First-principles data

Within DFT-PBEsol, ZrGeSi2O8 (C2/m) is found to have a transverse sound velocity v_t of the polycrystalline aggregate of 5.180 km s⁻¹ and a Debye temperature from elastic wave velocities of 812.5 K. Within DFT-PBEsol, In2AlSb3 (Imm2) is found to have a transverse sound velocity v_t of the polycrystalline aggregate of 2.104 km s⁻¹ and a Debye temperature from elastic wave velocities of 218.5 K. In4PAs3 (Pmm2) was studied in DFT (r2SCAN), where its transverse sound velocity v_t of the polycrystalline aggregate equals 2.386 km s⁻¹ and its Debye temperature from elastic wave velocities equals 261.6 K. WPt (P4/nmm) was studied in DFT-PBEsol, where its transverse sound velocity v_t of the polycrystalline aggregate equals 2.286 km s⁻¹ and its Debye temperature from elastic wave velocities equals 308.0 K. Within PET-MAD-S 1.6 (machine-learned potential), CsRbNaScF6 (P4/nmm) is found to have a transverse sound velocity v_t of the polycrystalline aggregate of 2.416 km s⁻¹ and a Debye temperature from elastic wave velocities of 314.9 K. Ga4Te2SeS (Pm) was studied in PBE+D3(BJ), where its transverse sound velocity v_t of the polycrystalline aggregate equals 1.852 km s⁻¹ and its Debye temperature from elastic wave velocities equals 205.5 K. CsKAgInCl6 (P4/nmm) was studied in PET-OMat-S (machine-learned potential), where its transverse sound velocity v_t of the polycrystalline aggregate equals 1.456 km s⁻¹ and its Debye temperature from elastic wave velocities equals 155.6 K. Within DFT (r2SCAN), gamma-titanium aluminide (P4/mmm) is found to have a transverse sound velocity v_t of the polycrystalline aggregate of 4.464 km s⁻¹ and a Debye temperature from elastic wave velocities of 584.0 K. Within DFT (r2SCAN), TaNb (Cmmm) is found to have a transverse sound velocity v_t of the polycrystalline aggregate of 1.972 km s⁻¹ and a Debye temperature from elastic wave velocities of 252.6 K. Measurements on TaNb (alloy, Im-3m) find a Debye temperature of 239 K (calorimetric, T³ term of normal-state heat capacity). Cd4S2TeSe (Amm2) was studied in Stillinger-Weber (force field), where its transverse sound velocity v_t of the polycrystalline aggregate equals 2.406 km s⁻¹ and its Debye temperature from elastic wave velocities equals 263.2 K. Within PET-OMat-S (machine-learned potential), WMoO5 (C2/m) (C2/m atomic arrangement with 86% mixed pairs) is found to have a transverse sound velocity v_t of the polycrystalline aggregate of 3.461 km s⁻¹ and a Debye temperature from elastic wave velocities of 476.9 K. Within DFT (LDA), NaCl-type zinc(II) selenide is found to have a transverse sound velocity v_t of the polycrystalline aggregate of 2.745 km s⁻¹ and a Debye temperature from elastic wave velocities of 349.6 K. As measured, ZnSe (F-43m) has a transverse speed of sound of 2.46 km/s and a Debye temperature of 270 K (calorimetric, T to 0 limit, from fit to heat capacity data). SnSiC2 (P3m1) was studied in DFT-PBE, where its transverse sound velocity v_t of the polycrystalline aggregate equals 4.740 km s⁻¹ and its Debye temperature from elastic wave velocities equals 653.7 K. Within DFT-PBE, Al2SbAs (P-4m2) is found to have a transverse sound velocity v_t of the polycrystalline aggregate of 2.932 km s⁻¹ and a Debye temperature from elastic wave velocities of 324.0 K. Within DFT-PBEsol, W3Re (P2/m) is found to have a transverse sound velocity v_t of the polycrystalline aggregate of 2.785 km s⁻¹ and a Debye temperature from elastic wave velocities of 372.3 K. Experiment gives W0.75Re0.25 (alloy, A2 (bcc), Im-3m) a Debye temperature of 351 K (calorimetric, low-temperature limit). Ag2InAlSe4 (Aem2) was studied in MACE-MPA-0 (machine-learned potential), where its transverse sound velocity v_t of the polycrystalline aggregate equals 1.518 km s⁻¹ and its Debye temperature from elastic wave velocities equals 169.1 K. scandium (P6/mmm) was studied in DFT (r2SCAN), where its transverse sound velocity v_t of the polycrystalline aggregate equals 3.230 km s⁻¹ and its Debye temperature from elastic wave velocities equals 367.3 K. When Sc (P63/mmc) is measured, the transverse speed of sound is 3.07 km/s and the Debye temperature is 355 K (from elastic constants, from measured room-temperature elastic constants). Within DFT-PBE, Al2PAs (R3m) is found to have a transverse sound velocity v_t of the polycrystalline aggregate of 3.804 km s⁻¹ and a Debye temperature from elastic wave velocities of 448.0 K. SnSi9 (I-4) was studied in GFN1-xTB (tight binding), where its transverse sound velocity v_t of the polycrystalline aggregate equals 3.998 km s⁻¹ and its Debye temperature from elastic wave velocities equals 468.6 K. GeSi3O8 (P2/m) (keeping the SnSi3O8 lattice) was studied in DFT (r2SCAN), where its transverse sound velocity v_t of the polycrystalline aggregate equals 6.098 km s⁻¹ and its Debye temperature from elastic wave velocities equals 968.8 K. Within DFT-PBEsol, BaSnTi2O6 (Amm2) is found to have a transverse sound velocity v_t of the polycrystalline aggregate of 2.924 km s⁻¹ and a Debye temperature from elastic wave velocities of 410.1 K. TiVSi2 (Pmmm) was studied in DFT (r2SCAN), where its transverse sound velocity v_t of the polycrystalline aggregate equals 3.697 km s⁻¹ and its Debye temperature from elastic wave velocities equals 517.0 K. GaB3As4 (Pmm2) was studied in DFT-PBEsol, where its transverse sound velocity v_t of the polycrystalline aggregate equals 4.114 km s⁻¹ and its Debye temperature from elastic wave velocities equals 539.8 K. anatase titania was studied in DFT-PBEsol, where its transverse sound velocity v_t of the polycrystalline aggregate equals 3.859 km s⁻¹ and its Debye temperature from elastic wave velocities equals 576.0 K. In the lab, TiO2 (phase not stated) shows a Debye temperature of 760 K (limit as T approaches 0 K). In the lab, TiO2 (rutile, P42/mnm) shows a transverse speed of sound of 5400 m/s (average value). Within DFT-PBEsol, Y2ScAlN4 (Cm) is found to have a transverse sound velocity v_t of the polycrystalline aggregate of 4.452 km s⁻¹ and a Debye temperature from elastic wave velocities of 637.5 K. yttrium tantalate (Cmmm) was studied in DFT-PBEsol, where its transverse sound velocity v_t of the polycrystalline aggregate equals 3.374 km s⁻¹ and its Debye temperature from elastic wave velocities equals 476.2 K. TiNb (Cmmm) was studied in DFT-PBEsol, where its transverse sound velocity v_t of the polycrystalline aggregate equals 2.322 km s⁻¹ and its Debye temperature from elastic wave velocities equals 304.1 K. Experimentally, TiNb (alloy, Im-3m) has a Debye temperature of 236 K (calorimetric, low-temperature specific heat). rock-salt cuprous chloride was studied in PBEsol+D3(BJ), where its transverse sound velocity v_t of the polycrystalline aggregate equals 1.459 km s⁻¹ and its Debye temperature from elastic wave velocities equals 199.5 K. In experiments on CuCl (sphalerite, F-43m), the Debye temperature is 240 K (300 K). In experiments on CuCl (zincblende, F-43m), the transverse speed of sound is 1.456 km/s (Hill average from single-crystal stiffnesses, ultrasonic pulse). NbAl (Cmmm) was studied in DFT (r2SCAN), where its transverse sound velocity v_t of the polycrystalline aggregate equals 3.536 km s⁻¹ and its Debye temperature from elastic wave velocities equals 458.6 K. cubic BaNbO3 was studied in DFT-PBEsol, where its transverse sound velocity v_t of the polycrystalline aggregate equals 3.750 km s⁻¹ and its Debye temperature from elastic wave velocities equals 522.5 K. silicon-XII was studied in DFT-PBE, where its transverse sound velocity v_t of the polycrystalline aggregate equals 4.992 km s⁻¹ and its Debye temperature from elastic wave velocities equals 622.8 K. Measurements on Si (Fd-3m) find a transverse speed of sound of 5.34 km/s and a Debye temperature of 636 K (calorimetric, near 0 K, from T^3 law). Within DFT-PBEsol, CoZnOSe (P3m1) is found to have a transverse sound velocity v_t of the polycrystalline aggregate of 1.618 km s⁻¹ and a Debye temperature from elastic wave velocities of 217.7 K.